First-principles data

diopside (CaMgSi2O6) (C2/c) | a hybrid's calculation of manganese's light (HSE06 ΔSCF on r2SCAN+U's structure, scaled to measurement) | Mn²⁺ emission energy 1.823 eV
tetragonal LaCu2Ga2 (I4/mmm) | r2SCAN+rVV10 | computed E_gap 0.0 eV
rhombohedral Ca2Mg2Zn15 (R-3m) | r2SCAN | formation energy -0.2 eV per atom
tetragonal AgHg2InS4 (I-42m) | r2SCAN | theoretical density 6.17 g cm⁻³ | formation energy with respect to competing phases 17 meV per atom | atomization energy per atom 2.64 eV per atom
Fe3Ni12Ge (P4/mmm), (114) surface | r2SCAN | adsorption energy of the undissociated H2O molecule with the r²SCAN meta-GGA -0.50 eV
Mg2CdO3 (P-3m1) | HSE06 | computed minimum direct energy gap 3.83 eV | computed band gap including spin-orbit coupling 3.67 eV | theoretical density 5.49 g cm⁻³ | formation energy with respect to competing phases 55 meV per atom
cubic Ta24NbW7 (Fm-3m) | r2SCAN | computed E_gap 0.0 eV
trigonal La4P2I3 (P-3m1) | r2SCAN+rVV10 | exfoliation energy 14.35 meV/Å^2
tetragonal ScAgAl5 (P4/mmm) | r2SCAN | formation energy -0.2 eV per atom
Co2AlSi2 (P-3m1), dilute Ge solute | r2SCAN | germanium heat of solution 0.58 eV | E_sol(Ge) at the solubility limit 0.58 eV | change in supercell volume due to one Ge atom 2.8 Å^3
1T'-TaTe2 | r2SCAN+D4 | exfoliation energy 21.9 meV/Å^2 | exfoliation energy per unit area without the van der Waals term 8.8 meV/Å^2
orthorhombic CdAlSbTe(010) slab (Pmn21), slab: large | the study of adsorption in HSE06 (starting from r2SCAN+rVV10's structures) (remark: at this coverage) | H adsorption energy (HSE06) 1.67 eV
layered perovskite BaLa2In2O7 | r2SCAN | volume per atom 15 Å3/atom [measured: volume 15.18 Å³/atom (diffraction)]
tetragonal Li2ZnSiTe4 (I-42m) | the study of doping limits (r2SCAN, against HSE06's band edges) | E_CBM − E_pin for n-type doping 0.79 eV | p-type dopability limit above the valence band edge 0.48 eV
cubic Tl6SnBr8 (Fm-3m) | r2SCAN+rVV10 | volume per atom 38 Å3/atom
M'-YTaO4 (P2/c) | G₀W₀@r2SCAN | computed Eg^QP (G₀W₀) 6.27 eV [measured: optical gap 5.1 eV (at an unstated temperature, from absorption and luminescence, on a powder)]
In2GeTe (I-42d) | derived from HSE06, and from the study of doping limits (r2SCAN+rVV10, against HSE06's band edges) | energy difference between the n-type and p-type doping limits 0.75 eV
tetragonal ZrMoN(001) slab (P4/nmm) | the study of adsorption in HSE06+D4 (starting from r2SCAN's structures) | adsorption energy E_ads of CO calculated using HSE06 with the D4 dispersion correction -0.77 eV
half-Heusler LuPtSb (F-43m) | r2SCAN | modulus of rigidity (G) 56 GPa | Young modulus 145 GPa
tetragonal TiNb3 (P4/mmm) | r2SCAN | magnetization M 0.0 Bohr magnetons per atom
rhombohedral Sr3Co2O6 (R-3c) | r2SCAN | formation energy -2.3 eV per atom
tetragonal Ag2ZnSiTe4 (I-4) | an optimally tuned hybrid with spin-orbit coupling | computed E_gap 1.6 eV
monoclinic BiInS3 (P21/m) | HSE06 | computed E_gap 2.0 eV [measured: BiInS3 (Pnma): band gap 1.3 eV (film, 500 nm, optical absorption)]
triclinic Gd2Mo4O15 (P-1) | r2SCAN+U | formation energy -2.5 eV per atom
β-CsBiS2 (P21/c) | HSE06 | computed minimum direct energy gap 2.53 eV [measured: band gap 1.43 eV (β, CsSbS2 type)]
Sr3W2O9 (C2/c), interstitial F | r2SCAN, against HSE06's band edges | donor ionization energy 2.61 eV | depth of the deepest CTL from the closest band edge 1.68 eV | acceptor level position above Ev 1.68 eV
ε-TiO(10-11) slab | r2SCAN | work function Φ 3.5 eV [measured: TiO (phase not stated): work function 4.7 eV (photoemission spectroscopy)]
SrCaSi3 (Cmcm) | LDA | formation energy -0.5 eV per atom
orthorhombic Zr4GaC2 (Cmcm) | r2SCAN+rVV10 | bulk elastic modulus 162 GPa
triclinic Y7NiNb8O32 (P1) | r2SCANh | volume per atom 12 Å3/atom
triclinic ZnCo3Fe8O16 (P1) | r2SCAN+U | maximum local magnetic moment 3.96 Bohr magnetons | magnetisation μ0M 0.74 T | energy of the lowest non-ferromagnetic order relative to the ferromagnetic state -174 meV per magnetic atom
monoclinic Mg3Al14O24 (Cm) | HSE06 | computed E_gap 6.5 eV